{"compound": "NaCl-type magnesium telluride", "method": "HSE06", "theoretical least direct gap [eV]": 3.08, "density [g/cm³]": 4.83, "energy above competing phases [meV/atom]": 70, "measured": "MgTe (F-43m): band gap = 3.6 eV; MgTe (phase not stated): density = 3.86 g/cm³ (hexagonal)"}
{"compound": "NaP", "space_group": "P212121", "method": "HSE06", "theoretical least direct gap [eV]": 1.59}